Mg2Cu in P6222, +2% uniaxial strain along [1-100]
functional: r²SCAN
atomic volume: 17.8 Å^3/atom
experimental value: unstrained Mg2Cu (Fddd): volume 18.22 Å³/atom (diffraction)

PtNiSi2 in Pmn21
functional: PBEsol
atomic volume: 13.4 Å^3/atom

matlockite-type SrFBr in P4/nmm, no. 129, -3% uniaxial strain parallel to [110]
functional: r²SCAN
atomic volume: 22.2 Å^3/atom

HfNi12Ga3 in P4/mmm, +1% biaxial strain in the (001) plane
functional: PET-OMat-S (machine-learned potential)
atomic volume: 11.9 Å^3/atom

cobalt hafnium zirconium silicide Co4HfZrSi4 in Cmmm, no. 65
functional: PET-OMat-S (machine-learned potential)
atomic volume: 13.5 Å^3/atom

Ni3In2Bi2 in C2/m, +1.2% biaxial strain in the (010) plane
functional: MACE-MPA-0 (machine-learned potential)
atomic volume: 20.1 Å^3/atom

InSb in P4/mmm, started as P4/mmm
functional: r²SCAN
atomic volume: 27.6 Å^3/atom
experimental value: InSb (F-43m): volume 34.12 Å³/atom (diffraction)

hcp La in P63/mmc, no. 194
functional: BLYP
atomic volume: 40.4 Å^3/atom
experimental value: La (Fm-3m): volume 37.03 Å³/atom (diffraction)

CuInO2 in P4mm
functional: PBE
atomic volume: 13.3 Å^3/atom
experimental value: CuInO2 (R-3m): volume 13.60 Å³/atom (diffraction)

Mg2GeSnN4 in Pc, +2% biaxial strain in the (001) plane
functional: PBE
atomic volume: 13.5 Å^3/atom

GeO2 in Pccn, no. 56, under biaxial strain of +1.5% in the (001) plane
functional: PBEsol
atomic volume: 16.5 Å^3/atom
experimental value: unstrained GeO2 (P42/mnm): volume 9.26 Å³/atom (diffraction)

PbSiGe2 in R3m, no. 160, -3% uniaxial strain parallel to [1-100]
functional: PBEsol
atomic volume: 25.7 Å^3/atom

MgSiN2 in P3m1, no. 156
functional: r²SCAN
atomic volume: 10.8 Å^3/atom

zirconium vanadium silicide ZrVSi2 in Pmmm, no. 47
functional: PBEsol
atomic volume: 15.1 Å^3/atom

CaF2 in Pnma, -2% uniaxial strain along [010]
functional: PET-OMat-S (machine-learned potential)
atomic volume: 12.8 Å^3/atom
experimental value: unstrained CaF2 (Fm-3m): volume 13.59 Å³/atom (diffraction)

ScPb2TaO6 in Amm2, +1.5% biaxial strain in the (100) plane
functional: PBE
atomic volume: 14.5 Å^3/atom

scandium bismuth antimonide Sc6BiSb in P-6m2, no. 187
functional: PBE
atomic volume: 23.1 Å^3/atom

titanium chromium nitride Ti2CrN3 in Immm, no. 71
functional: PET-OMat-S (machine-learned potential)
atomic volume: 9.3 Å^3/atom

scandium aluminum nitride ScAl2N3 in P3m1, no. 156
functional: PBEsol
atomic volume: 11.7 Å^3/atom

barium niobium manganese antimonide BaNbMnSb2 in I-4m2, no. 119
functional: SevenNet-0 (machine-learned potential)
atomic volume: 27.3 Å^3/atom

intermetallic Ni5Ga3 in Cmmm, no. 65, +2% uniaxial strain parallel to [100]
functional: PBE
atomic volume: 12.0 Å^3/atom
experimental value: unstrained Ni5Ga3 (Cmmm): volume 11.92 Å³/atom (diffraction)

magnesium tin oxide MgSnO2 in P4mm, no. 99, pressurized to 6 GPa
functional: PBE+D3(BJ)
atomic volume: 14.5 Å^3/atom

Sr2HfZrO6 in Amm2, at 12 GPa
functional: PET-OMAD-S+D3(BJ) (machine-learned potential)
atomic volume: 12.9 Å^3/atom

Ga5As4Sb in R3m, no. 160, +1.2% uniaxial strain parallel to [0001]
functional: GFN1-xTB (tight binding)
atomic volume: 25.2 Å^3/atom

PtPdSe2S2 in P21, no. 4, +1.5% uniaxial strain parallel to [100]
functional: LDA
remark: doubtful: it relaxed to a cell whose proportions differ from the given one's by over 8%
atomic volume: 18.7 Å^3/atom

Ga5AlPAs5 in P3m1, no. 156
functional: SevenNet-0 (machine-learned potential)
atomic volume: 23.2 Å^3/atom

strontium lead titanium oxide SrPbTi2O6 in P4/mmm, no. 123
functional: PBEsol
atomic volume: 11.9 Å^3/atom

tantalum vanadium oxide Ta3VO10 in Pm, no. 6, under biaxial strain of +0.8% in the (001) plane
functional: SevenNet-l3i5 (machine-learned potential)
remark: doubtful: the cells may differ in a second way, such as a distortion that only some of them made, so their differences needn't come from the stated change
atomic volume: 13.9 Å^3/atom

intermetallic Ti5Cr2Rh in I4/mcm, no. 140
functional: PBE
atomic volume: 15.5 Å^3/atom

SiGe in I-4m2, no. 119
functional: GFN1-xTB (tight binding)
atomic volume: 23.1 Å^3/atom

intermetallic NiZnSn2 in P-3m1, no. 164, under biaxial strain of -2% in the (0001) plane
functional: PBE
atomic volume: 19.2 Å^3/atom

MnFeNi in Cm, -0.75% uniaxial strain along [010]
functional: SevenNet-0 (machine-learned potential)
atomic volume: 10.6 Å^3/atom